Within the learned potential PET-OMATPES, at its own relaxed structure and not DFT's, GdO₃H₃ (Pmn2₁) is found to have a MLIP-relaxed volume of 9.52 Å^3/atom, a ML-potential energy of formation for structures optimised with the same potential of -2.010 eV per atom and a machine-learned force field energy above the hull of competing phases at MLFF-optimised geometries of 47 meV per atom. As measured, GdO3H3 (P63/m) has a volume of 9.00 Å³/atom (diffraction).
Ho₂CdS₄ spinel was studied in r2SCAN+rVV10 (remark: 4f moments left out), where its total magnetic moment per atom equals 0.00 μB/atom.
Within r2SCAN+rVV10, V₂(PO₄)N (Fdd2) is found to have a lowest energy among non-FM spin configurations, referenced to FM of -51 meV per magnetic atom.
Within r²SCAN, YPd₂B₂C (I4/mmm) is found to have a total magnetic moment per atom of 0.00 μB/atom.
Within GGA-PBE, NiCo2O4 (Imma) is found to have a density ρ of 5.98 g/cm^3, a decomposition energy ΔE_d (compound minus competing phases) of 163 meV per atom, an atomization energy per atom of 4.72 eV per atom and a DOS(E_F) of 0.34 per eV per atom. As measured, NiCo2O4 (spinel, Fd-3m) has a density of 6.015 g/cm³ (X-ray density).
K₂FeTcS₄ (P4₂22) was studied in r2SCAN+rVV10 (remark: the magnetic order is undecided), where its maximum on-site magnetic moment equals 2.78 Bohr magnetons, its magnetization equals 0.06 T, its absolute DOS spin polarization at E_F equals 100 % and its lowest energy among non-FM spin configurations, referenced to FM equals -69.1 meV per magnetic atom.
Within r2SCAN+U, Cs3NiO2(O2) (P-1) is found to have a density ρ of 4.81 g/cm^3 and a decomposition energy ΔE_d (compound minus competing phases) of 34 meV per atom.
Within GGA-PBE, BaIr₄P₁₂ (Im3̄) is found to have a formation enthalpy of -0.67 eV per atom.